Computed values

[LDA] trigonal Al2AsSb [P3m1, trigonal], +1% [1-100] uniaxial strain: lowest Γ-point phonon frequency excluding acoustic modes (imaginary reported as negative) = 40.18 cm⁻¹
[MACE-MPA-0 (machine-learned potential)] rhombohedral Al2B6Cu [R-3m, rhombohedral]: compression modulus = 189 GPa
[PBE] WTeSe6 [R-3]: DOS within ~0.2 eV of EF = 0.592 states/eV per atom
[PBE] Mg2GeHfO6 [Cc]: harmonic mean of the directional hole effective masses = 7.174 m0
[PBEsol0] orthorhombic BaO6SrZr2 [Pmm2, orthorhombic], -1.5% [001] uniaxial strain: computed min. direct gap = 5.773 eV
[MEAM (force field)] MnFeNi6 [P4/mmm]: VRH shear modulus G = 81.32 GPa, VRH Young's modulus = 212.3 GPa, c11 = 256.1 GPa, c12 = 143.9 GPa, c13 = 142.6 GPa, c33 = 262.9 GPa
[BLYP+D3] orthorhombic MgGeN2 [Pna21]: atomic volume = 12.4 Å³/atom
[PET-OMat-S (machine-learned potential)] trigonal Al3GaIn2Sb6 [P3m1, trigonal]: ΔEf = -0.11 eV atom⁻¹
[PBE] cubic In4NP3 [P-43m, cubic]: ΔEf = -0.07 eV atom⁻¹
[PBE] cubic In5NaS8 [F-43m, cubic] (remark: without LO-TO splitting): maximum zone-center phonon frequency (no LO-TO splitting) = 343 cm⁻¹
[PBEsol] AgC6 [P6/mmm], on the lattice of CuC6: DOS within ~0.2 eV of EF = 0.247 states/eV per atom
[PET-OMAD-S (machine-learned potential)] wurtzite SZn, +1% [0001] uniaxial strain: atomic volume = 19.3 Å³/atom [expt.: unstrained SZn (P63mc): volume = 19.81 Å³/atom (diffraction)]
[PET-MAD-S 1.6 (machine-learned potential)] rhombohedral Bi2GeSeTe3 [R3m, rhombohedral] (remark: doubtful: it includes the strain energy of another functional's geometry): ΔEf = 0.01 eV atom⁻¹
[AM05] rhombohedral SeTeZn2 [R3m, rhombohedral] (remark: without LO-TO splitting): maximum zone-center phonon frequency (no LO-TO splitting) = 218 cm⁻¹
[vdW-DF2] HfTi3Se8 [Cmmm]: net magnetization = 0.11 Bohr magnetons per atom
[PBEsol] hexagonal GaInLu2O6 [P-6m2, hexagonal]: mass per unit volume = 8.185 g/cm³, mean nearest-neighbor separation = 2.049 Å, a-axis length = 3.525 Å